DFT results

C10H6O6 (space group No. 15), pressurized to 6 GPa by HSE06+D3 (remark: doubtful: two programs disagree under rVV10) → lattice constant b 6.368 Å, lattice constant c 9.464 Å; vs experimental value: C10H6O6 (C2/c): a = 13.226, b = 6.747, c = 10.358 Å (296 K, X-ray diffraction, on the paper's own axes)
magnesium metatitanate (MgTiO3) (space group No. 63), at the lattice parameters of MgSiO3 by DD-RSH-CAM → calculated band gap 4.08 eV; vs experimental value: unstrained MgTiO3 (R-3): band gap = 3.7 eV (298 K)